Calculated properties

Q: What does GGA-PBE give for a neutral vacancy on the lithium sublattice ($\mathrm{V_{Li}}$) in lithium zirconium nitride (P$\bar{3}$m1, No. 164) (simulation box of 45 atoms)?
A: The mean radial shift ⟨Δr⟩ of the defect's first neighbours (negative if inward) is -0.080 Å and the maximum atomic displacement in the host lattice is 0.274 Å.

Q: What does PET-MAD-S 1.6+D3(BJ) (machine-learned potential) give for Cs$_{3}$Cd$_{2}$PbF$_{9}$ (P$\bar{3}$m1, No. 164)?
A: The Hill shear modulus is 23.53 GPa, the VRH-averaged elastic modulus E is 62.03 GPa, the ω$_{max}$(Γ) of the simulation cell is 462.9 cm-1, the mixing energy relative to CsPbF$_{3}$ and CsCdF$_{3}$ in the Pm$\bar{3}$m structure is -2.991 meV/atom, the polycrystalline Poisson's ratio ν (Hill average) is 0.318 and the speed of sound (longitudinal, polycrystalline) is 3.892 km s⁻¹.

Task: estimate the PET-OMat-S+D3(BJ) (machine-learned potential) result for Cl substituting for Se (next to 3 Mo) in WMo3S5Se3 (Pm) (1 in 6).
Answer: substitution energy E$_{sub}$ 0.03 eV

Q: What does GGA-PBE give for tantalum-site tungsten ($\mathrm{W_{Ta}}$) in TaNbC$_{2}$ (P$\bar{6}$m2, No. 187) (1 of 8 replaced) (remark: doubtful: it includes the strain energy of another functional's geometry)?
A: The substitution energy E$_{sub}$ is 1.27 eV.

Task: estimate the r²SCAN result for a neutral Na interstitial in RbNaF2 (R-3m) (28-atom cell).
Answer: maximum atomic displacement in the host lattice 0.486 Å

Task: estimate the MACE-MPA-0+D3(BJ) (machine-learned potential) result for the (11-20) surface of HgZnS2 (R3m) (4.0 Å film).
Answer: γ$_{surf}$ 0.38 J m⁻²

Task: estimate the SCAN result for Hf$_{5}$ScFeSb$_{2}$ (Amm2, No. 38).
Answer: formation enthalpy -0.45 eV/atom

Task: estimate the GGA-PBE result for a neutral H interstitial in zinc-blende GaP (F-43m) (32-atom cell).
Answer: cell spin magnetic moment 0.925 μB and highest spin magnetic moment among all atomic sites 0.140 μB

Task: estimate the PBEsol+D3 result for zinc-site bismuth ($\mathrm{Bi_{Zn}}$) in zinc tin arsenide (P$\bar{4}$m2, No. 115) (1 of 8 replaced) (remark: doubtful: it includes the strain energy of another functional's geometry).
Answer: substitution energy E$_{sub}$ 1.84 eV

Task: estimate the GGA-PBE result for tellurium-site antimony ($\mathrm{Sb_{Te}}$) (site 2 of 4) in a sheet of WMoTe$_{4}$ (1 of 24 replaced) (remark: doubtful).
Answer: work function φ 4.59 eV

Q: What does HSE give for the SnGeO$_{4}$(100) surface (P$\bar{4}$2$_{1}$m, No. 113) (7.0 Å thick film)?
A: The VBM depth below vacuum is 9.19 eV.

Task: estimate the GGA-PBEsol result for the CoPd(11$\bar{2}$0) surface (P$\bar{6}$m2, No. 187) (8.0 Å thick film).
Answer: net magnetization 1.12 μB/atom

Q: What does rVV10 give for Ge$_{7}$C (P3m1, No. 156) (remark: doubtful)?
A: The density of electronic states g(E) within roughly 0.4 eV on either side of the Fermi level is 0.159 states/eV per atom.

Task: estimate the vdW-DF-cx result for villiaumite (sodium fluoride) (remark: doubtful).
Answer: directionally averaged hole effective mass (harmonic mean) 2.622 m_e

Q: What does GGA-PBEsol give for a 2D slab of Sb$_{4}$AsTe$_{4}$Br (remark: doubtful)?
A: The E$_{vac}$ − E$_{CBM}$ is 4.61 eV.

Task: estimate the r2SCAN+SOC result for Hf2CN (P-1).
Answer: density of electronic states g(E) within roughly 0.4 eV on either side of the Fermi level 0.212 states/eV per atom

Task: estimate the PET-OMat-S (machine-learned potential) result for the (010) surface of PdTeSe (C2/m) (5.9 Å film).
Answer: γ$_{surf}$ 0.50 J m⁻²

Q: What does WC give for ZrTaC2 (P4/mmm) (remark: doubtful)?
A: The density of electronic states g(E) within roughly 0.4 eV on either side of the Fermi level is 0.285 states/eV per atom.

Task: estimate the GGA-PBEsol result for NbTi$_{3}$Si$_{2}$Ge$_{2}$ (Pmmm, No. 47).
Answer: a 3.606 Å, lattice constant b 4.483 Å and unit cell dimension c 7.515 Å

In experiments on InAs (F-43m), the volume is 27.79 Å³/atom (diffraction).
Q: What does PET-MAD-S 1.6 (machine-learned potential) give for InAs (I-4m2)?
A: The volume per atom is 22.8 Å³/atom.

Task: estimate the r²SCAN result for the Heusler TiCo$_{2}$Mn(110) surface (Fm$\bar{3}$m, No. 225) (4.1 Å thick film) (remark: doubtful).
Answer: net magnetization 1.25 μB/atom

Task: estimate the GGA-PBE result for the Pd$_{3}$Fe(100) surface (Pmmn, No. 59) (8.9 Å thick film).
Answer: density of electronic states g(E) within roughly 0.2 eV on either side of the Fermi level 0.839 states/eV per atom, spin polarization P close to the Fermi level -50.82 % and highest spin magnetic moment among all atomic sites 3.369 μB

Measurements on WSi2 (I4/mmm) find a = 3.2, c = 7.81 Å (C11b).
Q: What does GGA-PBE give for tetragonal WSi2 (I4/mmm)?
A: The a is 3.231 Å and the unit cell dimension c is 7.877 Å.

Q: What does PBE+D3(BJ) give for a 2D slab of beta-lead(II) oxide (2 layers thick) (remark: doubtful)?
A: The directionally averaged hole effective mass (harmonic mean) is 1.754 m_e.

Q: What does GGA-PBEsol give for In$_{2}$Al$_{4}$PAs$_{5}$ (P3m1, No. 156)?
A: The a is 3.785 Å and the unit cell dimension c is 18.66 Å.

Task: estimate the GGA-PBE result for MgZn$_{3}$O$_{4}$ (Pm$\bar{3}$m, No. 221).
Answer: a 4.310 Å

Q: What does rev-vdW-DF2 give for a 2D slab of Sn$_{4}$S$_{3}$Se$_{5}$ (Pm, No. 6) (2 layers thick) (remark: doubtful)?
A: The VBM depth below vacuum is 6.13 eV.

Q: What does r²SCAN give for neutral interstitial hydrogen ($\mathrm{H_{i}}$) in SnGe$_{4}$Se$_{2}$Te$_{3}$ (Cm, No. 8) (30-atom supercell, elemental reference states)?
A: The E$_{form}$ is 1.51 eV.

Task: estimate the HSE06@PBE result for a 2D slab of 4H-cadmium iodide (P6$_{3}$mc, No. 186) (3 layers thick).
Answer: E$_{vac}$ − E$_{CBM}$ 3.71 eV

Task: estimate the GGA-PBEsol result for the Cd$_{3}$SeTe$_{2}$(100) surface (I$\bar{4}$m2, No. 119) (9.0 Å thick film).
Answer: VBM depth below vacuum 5.34 eV

Q: What does GGA-PBEsol give for ZrSnSi$_{2}$O$_{8}$ (P1, No. 1) (remark: doubtful)?
A: The directionally averaged hole effective mass (harmonic mean) is 2.956 m_e.

Q: What does HSE06@PBE give for the Na$_{4}$ZnCdS$_{4}$(001) surface (I222, No. 23) (10.9 Å thick film)?
A: The E$_{vac}$ − E$_{CBM}$ is 2.43 eV.